First-principles data

intermetallic BaCdPb (Pnma, #62) by PBE → density 7.39 g/cm³, formation energy ΔE<sub>cp</sub> relative to the most competing phases -53 meV atom⁻¹, cohesive energy 2.35 eV/atom, density of states at the Fermi energy 0.16 per eV per atom
CsCl-type GdAl (Pm-3m, #221) by r2SCAN → largest atomic magnetic moment 7.28 μ_B, saturation magnetic polarisation J<sub>s</sub> 0.00 T, absolute value of the spin polarization at E<sub>F</sub> 0.0 %, magnetic energy difference ΔE = E<sub>other</sub> − E<sub>FM</sub> (lowest-energy other order) -57 meV per magnetic atom
thorium germanate (P6<sub>2</sub>22, #180) by r2SCAN → density 6.10 g/cm³, cohesive energy 6.43 eV/atom; vs experiment: ThGeO4 (scheelite (α), I41/a): density = 7.98 g/cm³ (directly measured density)
CeSnF<sub>7</sub> (cerium tin fluoride) (P2<sub>1</sub>, #4) by r2SCAN+U → elastic shear modulus 24.7 GPa, modulus of elasticity in tension 60 GPa
intermetallic VFe<sub>3</sub> (Immm, #71) by r2SCAN → formation energy from the elements -0.12 eV/atom
K<sub>2</sub>PtAs<sub>2</sub> (potassium platinum arsenide) (Cmcm, #63) by HSEsol → formation energy from the elements -0.59 eV/atom
CdNpO<sub>4</sub> (cadmium neptunium oxide) (Cmmm, #65) by r2SCAN → elastic shear modulus 41 GPa, modulus of elasticity in tension 112 GPa
K<sub>4</sub>Ba<sub>3</sub>V<sub>4</sub>O<sub>15</sub> (potassium barium vanadium oxide) (R-3m, #166) by r2SCAN+U → cell volume per atom 19.2 Å³ per atom
Sc<sub>4</sub>ReRu<sub>6</sub>As<sub>6</sub> (scandium rhenium ruthenium arsenide) (Im-3m, #229) by r2SCAN → net magnetization 0.00 Bohr magnetons per atom
Tl2NiMnO6 (R3) by r2SCAN+U → cell volume per atom 11.2 Å³ per atom
BaPt<sub>4</sub>Se<sub>6</sub> (barium platinum selenide) (C2/m, #12), no spin by r2SCAN → density 8.48 g/cm³, cohesive energy 4.41 eV/atom
Rb<sub>2</sub>CuTaS<sub>4</sub> (rubidium copper tantalum sulfide) (C2, #5) by r2SCAN+rVV10 → formation energy from the elements -1.27 eV/atom
wurtz-stannite Cu<sub>2</sub>FeSiS<sub>4</sub> by r2SCAN → density 3.94 g/cm³, formation energy ΔE<sub>cp</sub> relative to the most competing phases -11 meV atom⁻¹, cohesive energy 4.19 eV/atom; vs experiment: density = 3.85 g/cm³ (orthorhombic, calculated from X-ray cell)
Pt<sub>2</sub>SBr<sub>2</sub> (I-4m2, #119), no spin by PBE → calculated minimum direct band gap 1.21 eV
NaTiOF<sub>3</sub> (Cc, #9) by r2SCAN → calculated band gap 4.12 eV
intermetallic Gd<sub>3</sub>Ru (Pnma, #62) by r2SCAN (remark: the magnetic order is undecided) → net magnetization 5.67 Bohr magnetons per atom
RbLi2SbS4 (I-42m) by PBEsol → net magnetization 0.00 Bohr magnetons per atom
intermetallic Y<sub>4</sub>Mn<sub>5</sub>Al<sub>3</sub> (C2/m, #12) by r2SCAN+rVV10 → cell volume per atom 20.0 Å³ per atom
intermetallic ZrMnFeRh<sub>5</sub> (P4/mmm, #123) by r2SCAN → formation energy from the elements -0.47 eV/atom
CsAu<sub>3</sub>O<sub>4</sub> (cesium gold oxide) (C2/m, #12) by r2SCAN → formation energy from the elements -0.47 eV/atom
KGaMo<sub>2</sub>O<sub>8</sub> (potassium gallium molybdenum oxide) (P-3m1, #164) by r2SCAN → net magnetization 0.00 Bohr magnetons per atom
YNiMn<sub>2</sub>O<sub>6</sub> (yttrium nickel manganese oxide) (Immm, #71) by r2SCAN+U → cell volume per atom 10.2 Å³ per atom
Mg<sub>4</sub>Mn<sub>2</sub>GeO<sub>8</sub> (I4/mmm, #139) by r2SCAN → formation energy from the elements -2.45 eV/atom
KPbIF<sub>2</sub> (I4mm, #107), compare: structure by PBE against the same structure → energy with respect to the lower-energy polymorph reported for the trial (PBE) 6 meV atom⁻¹
Cs<sub>3</sub>Ag<sub>3</sub>Sb<sub>2</sub> (cesium silver antimonide) (R-3m, #166) by HSE06 → calculated minimum direct band gap 1.96 eV, density 5.18 g/cm³
Cs<sub>3</sub>AgZn<sub>2</sub>As<sub>3</sub> (cesium silver zinc arsenide) (P-62m, #189) by r2SCAN+rVV10 → bulk elastic modulus 35 GPa
intermetallic SrPt<sub>3</sub>Cu<sub>2</sub> (Cmmm, #65) by r2SCAN → net magnetization 0.00 Bohr magnetons per atom
U<sub>2</sub>CoSb<sub>4</sub> (uranium cobalt antimonide) (P-4m2, #115) by r2SCAN+rVV10 → net magnetization 0.00 Bohr magnetons per atom; vs experiment: UCo0.5Sb2 (alloy, P4/nmm): saturation moment per atom = 0.3171 μB (1.9 K, spontaneous magnetization along the easy axis)
carbon nitride (P1, #1) by r2SCAN+rVV10 → calculated band gap 1.99 eV
Na5Nb2Se8I5 (P1) by r2SCAN+rVV10 → net magnetization 0.00 Bohr magnetons per atom
CoNi<sub>3</sub>N (cobalt nickel nitride) (Pm-3m, #221), compare: elements by RPBE → V<sub>RPBE</sub> 10.78 Å³ per atom, RPBE formation energy 0.216 eV/atom, highest RPBE on-site magnetic moment 2.03 μ_B
intermetallic Pd<sub>2</sub>In (I4/mmm, #139) by r2SCAN → formation energy ΔE<sub>cp</sub> relative to the most competing phases 68 meV atom⁻¹, density of states at the Fermi energy 0.37 per eV per atom